{"formula": "MnO", "sg": "Pbca", "xc": "r²SCAN", "atomic volume [Å^3/atom]": 13.4, "observed": "MnO (Fm-3m): volume = 10.98 Å³/atom (diffraction)"}
{"formula": "CsCrF4", "sg": "P-62m", "xc": "r²SCAN", "maximum on-site magnetic moment [Bohr magnetons]": 2.33, "μ_0M_s [T]": 0.00, "energy of the lowest non-ferromagnetic order relative to the ferromagnetic state [meV per magnetic atom]": -21}
{"formula": "Ca2MnI6", "sg": "R-3", "xc": "r²SCAN+rVV10", "atomic volume [Å^3/atom]": 37.9}
{"formula": "Be7BP3", "sg": "Amm2", "xc": "r²SCAN+rVV10", "atomic volume [Å^3/atom]": 11.0}
{"formula": "NaBa2GdS4", "sg": "Fmm2", "xc": "r²SCAN", "atomic volume [Å^3/atom]": 29.2}
{"formula": "NiPdPt2S4", "sg": "Cmmm", "xc": "r²SCAN+rVV10, under hydrostatic pressure", "bulk modulus under hydrostatic pressure [GPa]": 125}
{"formula": "rutile SnO2", "sg": "P4_2/mnm", "xc": "r²SCANh", "ΔE_f [eV/atom]": -1.86, "observed": "formation enthalpy = -580.7 kJ/mol (tetragonal, 298 K)"}
{"formula": "CsCu2Se2", "sg": "I4/m", "xc": "r²SCAN", "atomic volume [Å^3/atom]": 26.0}
{"formula": "BaPr2MnS5", "sg": "I4/mcm", "xc": "r²SCAN", "ΔE_f [eV/atom]": -2.13}
{"formula": "CH4O2Se", "sg": "P-1", "xc": "revPBE+D3", "magnetic moment [μB/atom]": 0.00}
{"formula": "ordered LiMg0.5Cd0.5As", "sg": "P-4m2", "xc": "HSE06", "calculated lowest direct bandgap [eV]": 1.56}
{"formula": "Sr2Gd2O5", "sg": "R-3m", "xc": "r²SCAN", "atomic volume [Å^3/atom]": 15.6}
{"formula": "Ba4SbI5", "sg": "Cmmm", "xc": "DD-r²SCANH with spin-orbit coupling", "calculated band gap E_g [eV]": 2.21}
{"formula": "NaLaCo2O6", "sg": "I222", "xc": "r²SCAN", "ΔE_f [eV/atom]": -1.82}
{"formula": "NaBiF6", "sg": "R-3", "xc": "PBE", "D_calc [g/cm^3]": 3.80, "E_compound − E_competing phases [meV per atom]": -152, "E_coh [eV/atom]": 3.49}
{"formula": "KMnI4", "sg": "R-3", "xc": "PBE", "calculated lowest direct bandgap [eV]": 0.61}
{"formula": "MnSeO4", "sg": "Cmcm", "xc": "r²SCAN+U", "D_calc [g/cm^3]": 4.14, "E_compound − E_competing phases [meV per atom]": 60, "observed": "density = 4.175 g/cm³ (α, NiSO4 type, X-ray density)"}
{"formula": "TiPt2", "sg": "I4/mmm", "xc": "r²SCAN+D4", "D_calc [g/cm^3]": 15.93, "E_compound − E_competing phases [meV per atom]": 126, "D(E_F) [per eV per atom]": 0.53}
{"formula": "ScTi4S5", "sg": "P-6m2", "xc": "r²SCAN", "modulus of rigidity (G) [GPa]": 98, "E [GPa]": 237}
{"formula": "RhSnS", "sg": "P2_1/c", "xc": "HSE06", "calculated lowest direct bandgap [eV]": 0.91}
{"formula": "Zr6SnSb", "sg": "Pm-3", "xc": "r²SCAN", "calculated band gap E_g [eV]": 0.00}
{"formula": "TmCr(BO3)2", "sg": "R-3", "xc": "PBE", "ΔE_f [eV/atom]": -2.64}
{"formula": "LiMoNS", "sg": "Cm", "xc": "r²SCAN+rVV10", "atomic volume [Å^3/atom]": 11.8}
{"formula": "CsRbPt", "sg": "P63/mmc", "xc": "PBE", "ΔE_f [eV/atom]": 0.05}
{"formula": "NiTcI6", "sg": "P42/m", "xc": "r²SCAN+rVV10", "spin polarisation of the current along its most favourable direction [%]": 0.0, "largest altermagnetic band splitting [eV]": 0.00, "average AM spin splitting [eV]": 0.000, "energy gain of the most stable altermagnetic configuration over the lowest non-altermagnetic one [meV per magnetic atom]": -6.6}
{"formula": "ThCr2Si2-type BaCo2As2", "xc": "r²SCAN", "ΔE_f [eV/atom]": -0.63}
{"formula": "Cs2NiSnCl6", "sg": "R-3m", "xc": "r²SCAN+rVV10", "atomic volume [Å^3/atom]": 29.0}
{"formula": "LuFe3B2", "sg": "P6/mmm", "xc": "r²SCAN", "ΔE_f [eV/atom]": -0.27}
{"formula": "MnRu4Si3", "sg": "P4/mmm", "xc": "PBE", "ΔE_f [eV/atom]": -0.51}
{"formula": "Rh2VGa", "sg": "Fm-3m", "xc": "PBE", "atomic volume [Å^3/atom]": 14.0}
{"formula": "RbVSe2", "sg": "Fddd", "xc": "r²SCAN+rVV10", "atomic volume [Å^3/atom]": 30.3}
{"formula": "MgNiMn2F8", "sg": "P2", "xc": "PBE", "maximum on-site magnetic moment [Bohr magnetons]": 4.15, "μ_0M_s [T]": 0.63, "energy of the lowest non-ferromagnetic order relative to the ferromagnetic state [meV per magnetic atom]": -60}